Calculated properties

crystal	space group	theory	result	experiment
tetragonal Au1 Cu1 Ga2 Se4	I-42m	r2SCAN	V/N 23.2 A^3/atom	-
TlInS2	R3m	TPSSh	calculated bandgap energy 1.37 eV	TlInS2 (layered, C2/c): band gap = 2.28 eV (fundamental absorption edge)